Calculated properties

With rVV10, we obtain for C3H3FN2O3 (P21/m) a V/N of 11 Å3/atom.
With r2SCAN meta-GGA, we obtain for GaAu2RhSc4 (R-3m) (P = 4.5 GPa) a V/N of 18 Å3/atom.
With DFT (PBEsol), we obtain for InCu2AgCo2 (P-6m2) a V/N of 14 Å3/atom.
With PET-OMAD-S (machine-learned potential), we obtain for Co2TiHfB6 (C2/m) a V/N of 9 Å3/atom.
With r2SCAN meta-GGA, we obtain for FeTi2 (I4/mmm) ((110) plane strained biaxially by +1%) a V/N of 14 Å3/atom.
With HSE06 hybrid DFT, we obtain for Al6FeGe2 (P-62m) a V/N of 16 Å3/atom.
With HSE06+D3, we obtain for C6H8B2Te4 (P-1) (P = 0.5 GPa) a V/N of 16 Å3/atom.
With DFT (PBEsol), we obtain for NiRu2Hf3 (I4/mmm) (I4/mmm-type order, 56% pairs of dissimilar atoms) a V/N of 16 Å3/atom.
Calculations on ZrCdAl2 (P4/mmm) with vdW-DF2 yield a V/N of 20 Å3/atom.
With DFT (PBEsol), we obtain for Au2Ga2C3 (R3m) a V/N of 14 Å3/atom.
With r2SCAN meta-GGA, we obtain for WTa5Si8 (Amm2) a V/N of 15 Å3/atom.
Calculations on ZrPo (P63/mmc) (uniaxial [1-100] strain of +0.5%) with PET-MAD-S 1.6 (machine-learned potential) yield a V/N of 26 Å3/atom. As measured, unstrained ZrPo (P63/mmc) has a volume of 24.30 Å³/atom (diffraction).